Computed values

TiHI in P63/mmc, No. 194 by PBEsol → total magnetic moment per atom 0.7 μB per atom
rutile germanium dioxide in P42/mnm, No. 136, starting from the rutile prototype by PBEsol → static εr 14 [measured: static permittivity = 14.5 (single crystal, in the basal plane, infrared reflectance)]
Zn2SbBr in P3m1, No. 156, +3% uniaxial deformation along [1-100] by r2SCAN+D4 → electronic density of states near the Fermi level (within about 0.2 eV) 0.093 states/eV per atom
HfCe2O6 in Immm, No. 71 by MACE-MPA-0 (machine-learned potential) → atomic volume 13 Å^3/atom
BaMnAsBi in I4/mmm by vdW-DF-C09 (remark: doubtful: it includes the strain energy of another functional's geometry) → formation energy -0.6 eV atom⁻¹
CdCaAsI in Pmm2, No. 25 by PET-MAD-S 1.6 (machine-learned potential) → bulk modulus B0 23 GPa
GeSi2O6 in C2, No. 5 by GW (G0W0 from PBE) → calculated energy gap 7.6 eV
Mo3FeN4 in P2/m by RPBE → calculated energy gap 0.0 eV